Within DFT-LDA, Sc6In2ON (space group P4/mmm) is found to have a calculated electronic band gap of 0.00 eV.
LiRbSiF6 (space group P312) was studied in HSE06 hybrid DFT, where its calculated electronic band gap equals 9.29 eV.
Within r2SCAN meta-GGA, HfMn2As2 (space group I4/mmm) (on the lattice of HfMn2P2) is found to have a calculated electronic band gap of 0.00 eV.
Within HISS+SOC, Sc2PAs (space group P6_3/mmc) is found to have a calculated electronic band gap of 0.00 eV.
In3Au4Sb (space group Cmmm) was studied in HSE06 hybrid DFT, where its calculated electronic band gap equals 0.00 eV.
Within PBE0-1/3, Cu3PSe4 (space group Pmn2_1) is found to have a calculated electronic band gap of 2.42 eV. As measured, it has a band gap of 1.35 eV (optical band gap).
Cs2GeCl5Br (space group I4mm) was studied in r2SCAN meta-GGA, where its calculated electronic band gap equals 2.20 eV.
Within M05-2X, HgCd5SSe5 (space group R3) is found to have a calculated electronic band gap of 3.68 eV.
Within HSE12, Mo3S4Se2 (space group Cm) is found to have a calculated electronic band gap of 1.70 eV.
TiZrHf2O8 (space group C2/m) (+0.5% isotropic strain within the (001) plane) was studied in evGW0@r2SCAN, where its calculated electronic band gap equals 4.77 eV.
Cd4Se3Te (space group Cm) (+2.4% biaxial strain in (100), no Poisson relaxation) was studied in DFT (PBEsol), where its calculated electronic band gap equals 0.27 eV.
SnAg2SbBi2 (space group Cm) was studied in HSE06 hybrid DFT, where its calculated electronic band gap equals 0.00 eV.
Within HSE06 hybrid DFT, 2H-CuScO2 is found to have a calculated electronic band gap of 3.72 eV. As measured, CuScO2 (phase not stated) has an optical gap of 3.3 eV.
Be4CdS3Te2 (space group Imm2) was studied in HSE06 hybrid DFT, where its calculated electronic band gap equals 1.57 eV.
Sn2Nb2S7Se (space group P3m1) was studied in HSE06 hybrid DFT, where its calculated electronic band gap equals 0.00 eV.
LaPo (space group Fm-3m) was studied in HSE06 hybrid DFT, where its calculated electronic band gap equals 0.00 eV.